formula; symmetry; case; theory; result; experiment
AlB5N3As3; Amm2; -; SCAN; DOS within ~0.4 eV of EF 0.197 states/eV per atom; -
monoclinic Ge2H12B2N2; P2_1/c; -; rVV10; CBM effective mass 0.81 mₑ; -
trigonal NbRh2Cu3Al2; P3m1; -; SevenNet-0 (machine-learned potential); E_f -0.37 eV/atom; -
trigonal Zr3Pd4In2; P-3m1; at 6 GPa; DFT-LDA; DOS within ~0.2 eV of EF 0.532 states/eV per atom; -
orthorhombic Co6HfZrTiSi6; Fmm2; -; hybrid DFT (HSE06); computed band-gap energy 0.00 eV; -
tetragonal Ge5C3; P-4m2; -; WC; cell volume per atom 14.9 Å³/atom; -
delafossite AgInO2; R-3m; -2% biaxial strain in the (11-20) plane; DFT-LDA; hole effective mass mh* harmonically averaged over directions 0.833 mₑ; -
trigonal CaPdPO6; P312; -1.2% biaxial strain in the (0001) plane; TM; cell volume per atom 11.3 Å³/atom; -
GeSSe; P63mc; -; r²SCAN+rVV10; E_f -0.24 eV/atom; -
hexagonal BaF2; -; -; DFT-LDA; cell volume per atom 15.6 Å³/atom; BaF2 (Fm-3m): volume = 19.86 Å³/atom (diffraction)
BiO2; Fm-3m; -; DFT (PBEsol); "DOS within ~0.4 eV of EF 0.564 states/eV per atom; relative energy (rutile phase = 0) 55.42 meV atom⁻¹"; -
monoclinic Fe3Pt; P2/m; -; HSE12s; computed band-gap energy 0.00 eV; -